DFT results

When Ti2WPd in Fm-3m is calculated with DFT (r2SCAN), the density is 10.35 g/cm^3, the cohesive energy per atom is 5.63 eV atom⁻¹ and the DOS at EF is 0.36 per eV per atom. We ran hybrid DFT (HSE06) on Al3BN4 in Cm and found that its total magnetic moment per atom is 0.00 μ_B/atom. We ran DFT (r2SCAN) on Ag2RuF6 in C2/m (remark: the magnetic order is undecided) and found that its total magnetic moment per atom is 0.00 μ_B/atom. We ran AMSET without the carriers' screening of phonons (r2SCAN's bands fitted to HSE06's, with spin-orbit coupling) on stannite CuZn2GaSe4 in I-42m and found that its electron drift mobility μ computed using AMSET at a carrier density of 10¹⁹ cm⁻³ and 600 K is 156 cm² V⁻¹ s⁻¹. We ran GW (G₀W₀@HSE06) on HgGaSbTe in R3m (start: HSE06) and found that its computed electronic band gap is 0.33 eV. We ran DFT (r2SCAN) on the (105) surface of BaBi2Nb2O9 in I4/mmm and found that its surface energy σ is 0.76 J/m². When Na2CuAs in Cmcm is calculated with hybrid DFT (HSE06), the computed electronic band gap is 1.29 eV. When Os7B3 in P6_3mc is calculated with DFT (r2SCAN), the modulus of rigidity is 109 GPa and the E-modulus is 298 GPa. When Hf2AlN MAX phase (compare: mixture) is calculated with DFT (LDA), the computed LDA band gap is 0.00 eV. We ran DD-RSH-CAM with spin-orbit coupling on ZnAlON in Pmc2_1 and found that its computed bandgap difference (lowest direct − fundamental, DD-RSH-CAM) is 0.48 eV. When the (10-10) surface of Hf6C in P-31m is calculated with DFT (r2SCAN), the workfunction is 3.26 eV. When Al2Te3 (hexagonal, P63mc) is measured, the density is 4.5 g/cm³. When Al2Te3 (wurtzite, P63mc) is measured, the optical gap is 2.2 eV (300 K). When Al2Te3 in Cc is calculated with hybrid DFT (HSE06), the computed direct gap Eg^dir is 2.30 eV, the density is 4.45 g/cm^3 and the signed distance to the hull of all other phases (positive above) is 22 meV/atom. In experiments on Ca3WO6 (P21/c), the highest zone-centre phonon is 811 cm⁻¹ (powder, Raman). We ran hybrid DFT (HSE06) on Ca3WO6 in R-3 and found that its ω_max(Γ) in HSE06 without LO-TO splitting is 828 cm^-1, its IR intensity of the strongest mode (HSE06) is 2883 km/mol per formula unit, its summed intensity of all IR-active modes per unit volume with the HSE06 hybrid functional is 70.29 km/mol per Å³, its HSE06-calculated ratio of the strongest infrared line's strength to the summed strength of all lines is 30 % and its HSE06 frequency of the most intense IR mode is 357 cm^-1. We ran r2SCAN+rVV10 on Ti2Ge in P63/mmc and found that its total magnetic moment per atom is 0.00 μ_B/atom. When LaRhTeO6 in P-31c is calculated with r2SCAN+rVV10, the formation energy is -1.96 eV atom⁻¹. We ran r2SCAN+rVV10 on Sr3Ga3Al in Imm2 and found that its density is 4.09 g/cm^3, its signed distance to the hull of all other phases (positive above) is 22 meV/atom, its cohesive energy per atom is 3.14 eV atom⁻¹ and its DOS at EF is 0.59 per eV per atom. We ran DFT (r2SCAN) on ZnAl3 in Pm-3m and found that its modulus of rigidity is 34 GPa and its E-modulus is 90 GPa. Experimentally, RhSi (P213) has a formation enthalpy of -122.17 kJ/mol. We ran DFT-PBEsol on B20 RhSi and found that its formation energy is -0.89 eV atom⁻¹. When Sc4Bi3Se in Cmmm is calculated with the Boltzmann equation for a metal (r2SCAN, scaled by Ziman's formula, with PBEsol's spin-orbit correction), the phonon contribution to the resistivity at 77 K from Ziman's formula with the r2SCAN functional and any spin-orbit coupling (SOC) correction is 5.70 micro-ohm cm. We ran DFT (r2SCAN) on the (015) surface of TcNi2 in Immm (nonmagnetic calculation) and found that its workfunction is 5.16 eV. When Sc2Ti2O7 in C2/m is calculated with r2SCAN+U+rVV10, the modulus of rigidity is 51 GPa and the E-modulus is 136 GPa. When zinc-blende BePo is calculated with DFT (r2SCAN), the electronic contribution to the dielectric constant from r2SCAN is 8.38. When Ca(OH)Cl in P63mc is calculated with HSE06+D3, the mean atomic volume is 15.4 Å3/atom. When eta-W4Co2C is calculated with DFT (r2SCAN), the width of the hyperbolic energy window is 0.00 eV, the chroma is 2, the CIELAB lightness is 78.9, the a* value is 0.00, the colour coordinate b* is 2 and the smallest principal plasma frequency ħω_p is 2.86 eV.